formula, symmetry, system, method, remark, result, experiment
Zn4SSeTe2, P3m1, -, DFT (r2SCAN), -, density 5.259 g/cm³; average nearest-neighbor distance 2.480 Å; unit-cell parameter a 4.117 Å; c-axis lattice parameter 27.01 Å; average distance from the Zn site to its 4 nearest neighbors 2.528 Å, -
KNiP3O9, R3, under biaxial strain of -0.75% in the (11-20) plane, CHGNet 0.3.0 (machine-learned potential), -, average volume per atom 15.0 Å^3/atom, unstrained KNiP3O9 (R3): volume 14.58 Å³/atom (diffraction)
Li3Zn, Fm-3m, -, DFT (PBEsol), doubtful, bulk modulus B0 28 GPa, -
AgIn, P4/mmm, -, DFT (PBE), -, average DOS within approximately ±0.2 eV of the Fermi level 0.361 states/eV per atom; mean Fermi velocity ⟨vF⟩ 11.75 10⁵ m/s, -